First-principles data

* cubic MnBe15S16 [I-43m]: r2SCAN meta-GGA (remark: the magnetic order is undecided) maximum on-site magnetic moment 4.07 μB, saturation magnetization 0.12 T, energy advantage of parallel spin alignment over the best alternative arrangement 0.0 meV per magnetic atom
* Lu3TlC [Pm-3m], (100) surface: r2SCAN meta-GGA surface energy 1.44 J m⁻²
* TmMnO3 [P63cm]: r2SCAN meta-GGA crystal density 7.59 g/cc, energy relative to the most stable decomposition products -41 meV per atom
* tetragonal Al7BiAg16B8O32 [I-4]: HSE06 hybrid DFT average volume per atom 11.2 Å^3/atom
* orthorhombic GaZrHf2N(010) [Cmcm]: r2SCAN meta-GGA surface energy 2.22 J m⁻²
* tetragonal ordered ZnSe0.8S0.2 [I-4]: r2SCAN+rVV10 calculated smallest direct gap 2.02 eV; vs measured: ZnSe0.8S0.2 (P63mc): band gap = 2.84 eV (nanostructure, UV-vis absorption edge)
* kononovite (NaMgSO4F): r2SCAN+U, scaled to measurement Mn²⁺ emission energy (r2SCAN+U) 1.94 eV
* Ge3Se4 [P212121], (100) surface: r2SCAN+rVV10 surface energy 0.19 J m⁻²
* hexagonal InNiY [P-62m]: r2SCAN meta-GGA crystal density 7.26 g/cc, energy relative to the most stable decomposition products 3 meV per atom, energy of cohesion 4.27 eV atom⁻¹, DOS at the Fermi level 0.88 per eV per atom
* cubic GaPtV6 [Pm-3]: r2SCAN+rVV10 formation energy per atom -0.38 eV atom⁻¹
* tetragonal Sb3O2S3 [I4/mmm]: r2SCAN+rVV10 formation energy per atom -0.68 eV atom⁻¹
* ZrOs2 [P63/mmc], (11-20) surface: r2SCAN meta-GGA work function φ 4.49 eV